First-principles data

We ran PET-OMat-S (machine-learned potential) on Mn3Co in Pmmn and found that its volume is 11 Å³/atom. We ran MACE-MPA-0 (machine-learned potential) on Cu4InSb in F-43m and found that its volume is 16 Å³/atom. When Hf2CrZn in P4/mmm is calculated with HSE, the volume is 18 Å³/atom. We ran vdW-DF3-opt1 on alpha-titanium and found that its volume is 17 Å³/atom. Experiment gives it a volume of 17.64 Å³/atom (diffraction).